{"compound": "SrP3", "space_group": "C2/m", "method": "an optimally tuned hybrid with spin-orbit coupling", "calculated band gap [eV]": 1.0}
{"compound": "Ta₂AuAl₃", "space_group": "P6₃/mmc", "system": "(11-22) facet", "method": "r2SCAN meta-GGA", "E_vac − EF [eV]": 4.4}
{"compound": "rhombohedral lanthanum oxide fluoride", "space_group": "R-3m", "method": "r2SCAN meta-GGA", "STH level depth [eV]": 2.20, "self-trapping energy of the hole polaron [eV]": 0.63, "energy level above the VBM of a hole self-trapped on O [eV]": 2.20}
{"compound": "Zn₅Te₄Se", "space_group": "P3m1", "system": "In replacing Zn", "method": "r2SCAN+rVV10, against HSE06's band edges", "donor energy level below the bottom of the conduction band [eV]": 0.35, "energy separation between the deepest defect level and the nearest band edge [eV]": 0.35}
{"compound": "TiNbN₂", "space_group": "P4/mmm", "method": "r2SCAN, for its lowest face", "surface formation energy per unit area [J/m²]": 1.30, "electron work function [eV]": 2.91}
{"compound": "PbBi₁₆O₁₉(SO₃)₇", "space_group": "P1", "method": "HSE06 hybrid DFT", "ΔEf [eV atom⁻¹]": -1.1}
{"compound": "ScTaC", "space_group": "Pmmn", "system": "(001) surface", "method": "r2SCAN meta-GGA", "specific surface energy [J/m²]": 1.3}
{"compound": "Zn₂SnSiN₄", "space_group": "Pc", "method": "r2SCAN meta-GGA", "B0 [GPa]": 178}
{"compound": "Ta₃Nb₂Ge₄", "space_group": "P2₁/c", "system": "(10-1) facet", "method": "r2SCAN meta-GGA", "specific surface energy [J/m²]": 1.7}
{"compound": "Ta2NbPt3", "space_group": "Pmma", "system": "(101) surface", "method": "r2SCAN meta-GGA", "E_vac − EF [eV]": 4.6}
{"compound": "Zr₃Co", "space_group": "P-3m1", "method": "r2SCAN meta-GGA", "remark": "the magnetic order is undecided", "largest local moment [Bohr magnetons]": 1.38, "volume magnetization μ0M [T]": 0.00, "magnitude of the spin polarization at the Fermi level [%]": 0.00, "E(lowest non-FM order) − E(FM) [meV per magnetic atom]": -1}
{"compound": "Zr₃Al₃C₅", "space_group": "P6₃/mmc", "method": "r2SCAN meta-GGA", "elongation of the Wulff shape": 1, "flatness of the Wulff polyhedron": 1.121, "proportion of the equilibrium particle surface occupied by the dominant facet type [%]": 54, "average surface energy γ_avg of the Wulff particle [J/m²]": 2.10, "formation energy of a 5 nm nanoparticle [eV atom⁻¹]": -0.470}
{"compound": "Au₇Zn", "space_group": "Fm-3m", "method": "r2SCAN meta-GGA", "magnetic moment [μB/atom]": 0.0}
{"compound": "Y2Ru2Al", "space_group": "Immm", "method": "r2SCAN meta-GGA", "V/N [Å³ per atom]": 20}
{"compound": "γ-CuMoO4", "space_group": "P-1", "measured": "volume = 12.68 Å³/atom (diffraction)", "method": "HSE06 hybrid DFT", "V/N [Å³ per atom]": 13}
{"compound": "MgTiN₂", "space_group": "R-3m", "method": "DD-RSH-CAM", "calculated bandgap difference (lowest direct − fundamental, DD-RSH-CAM) [eV]": 1.39}
{"compound": "cubic Pt₃Al", "measured": "Pt3Al (phase not stated): density = 17.453 g/cm³ (X-ray)", "method": "r2SCAN meta-GGA", "crystal density [g/cm^3]": 17.29, "ΔE vs. competing phases [meV atom⁻¹]": 18, "E_coh [eV atom⁻¹]": 5.86, "density of states at the Fermi level [per eV per atom]": 0.69}
{"compound": "LaGeSe₃", "space_group": "P2₁/c", "system": "(011) facet", "method": "r2SCAN+rVV10", "specific surface energy [J/m²]": 0.5}
{"compound": "AgCu₇Sb₈F₄₈", "space_group": "Fm-3m", "method": "r2SCAN meta-GGA", "calculated band gap [eV]": 0.0}
{"compound": "K₂W₂O₇ (dipotassium ditungstate)", "space_group": "P2₁/c", "system": "(010) facet", "method": "r2SCAN meta-GGA", "specific surface energy [J/m²]": 0.2}
{"compound": "NbIr", "space_group": "P4/mmm", "system": "(201) facet", "method": "r2SCAN+rVV10", "E_vac − EF [eV]": 4.4}
{"compound": "Ba₂Ga₃Sn", "space_group": "Fmmm", "method": "r2SCAN meta-GGA", "crystal density [g/cm^3]": 5.48, "ΔE vs. competing phases [meV atom⁻¹]": -6, "E_coh [eV atom⁻¹]": 3.29, "density of states at the Fermi level [per eV per atom]": 0.29}
{"compound": "WOs₃", "space_group": "P6₃/mmc", "system": "(0001) facet", "method": "RPBE", "RPBE molecular adsorption energy of N₂ [eV]": -0.29}
{"compound": "K2Y4Cu4Se9", "space_group": "C2/m", "method": "r2SCAN meta-GGA", "crystal density [g/cm^3]": 5.11, "ΔE vs. competing phases [meV atom⁻¹]": 6, "E_coh [eV atom⁻¹]": 4.48}
{"compound": "CsCd₄As₃", "space_group": "P4/mmm", "method": "HSE06 hybrid DFT", "calculated direct band gap [eV]": 0.83}
{"compound": "KPd₂Hg₃", "space_group": "P6/mmm", "method": "r2SCAN meta-GGA", "modulus of elasticity in shear [GPa]": 19, "modulus of elasticity [GPa]": 50}
{"compound": "Sc4NiIr2", "space_group": "R-3m", "method": "r2SCAN meta-GGA", "magnetic moment [μB/atom]": 0.0}
{"compound": "BaAl₂O(BO₃)₂", "space_group": "R32", "method": "r2SCAN, harmonic", "min. optical phonon freq. at Γ (DFT-r2SCAN, neg. if imag.) [1/cm]": 40, "maximum Γ-point phonon frequency ω_max (r²SCAN, no non-analytic term correction) [1/cm]": 1294, "min. cell-doubling phonon freq. (r2SCAN, imaginary as negative) [1/cm]": 15, "frequency of the leading phonon instability in r²SCAN (negative, 0 if no mode is unstable) [1/cm]": 0, "phonon cutoff frequency from r2SCAN [1/cm]": 1408, "centre of gravity of the r²SCAN vibrational density of states [1/cm]": 531}
{"compound": "Ga₂AlAsTe₃", "space_group": "Cm", "method": "the study of doping limits (r2SCAN, against HSE06's band edges)", "n-type doping limit below the conduction band minimum [eV]": 0.13}
{"compound": "Ti₅CO₂N₂", "space_group": "R-3m", "method": "r2SCAN meta-GGA", "V/N [Å³ per atom]": 10}
{"compound": "Li₂Ta₄O₁₁", "space_group": "R-3c", "method": "HSE06 hybrid DFT", "V/N [Å³ per atom]": 12}
{"compound": "Ba₃SrSb₂O₉", "space_group": "P-1", "system": "(01-1) facet", "method": "r2SCAN meta-GGA", "remark": "may be polar", "specific surface energy [J/m²]": 1.1}